DFT results

compound & symmetry & method & result & experiment \\
\hline
CdI2O6 & P21 & PBEsol, for one domain at 0 K & absolute c-axis piezoelectric strain coefficient d_33 0.0 pC/N & - \\
B4 MgSe & - & r²SCAN+rVV10 & atomic volume 26.0 Å³ per atom & - \\
KNi2Se2 (potassium nickel selenide) & I4/mmm & r²SCAN+rVV10 & maximum atomic magnetic moment μ_max 0.94 μ_B; volume magnetization μ_0M 0.27 T; abs((N_↑ − N_↓)/(N_↑ + N_↓)) at E_F 26 %; energetic preference for ferromagnetism over the lowest-lying alternative ordering 7 meV per magnetic atom & - \\
matlockite PbClF & - & DD-RSH-CAM with spin-orbit coupling & theoretical energy gap 5.09 eV & band gap 5.2 eV (single crystal, reflection spectroscopy) \\
ReAlSi (rhenium aluminum silicide) & Imm2 & r²SCAN & CBM effective mass 0.56 m_0 & - \\
LiSi5BO12 & P21 & r²SCAN+rVV10 & magnetic moment per atom 0.00 μB per atom & - \\
PdCdBi intermetallic & F-43m & phonons alone in PBEsol, at 300 K & electron mean free path λ (300 K) 12.3 nm & - \\
YMgHgIn intermetallic & F-43m & r²SCAN & r2SCAN resistivity of a square wire of width 8 nm at 300 K 46.1 μΩ cm & - \\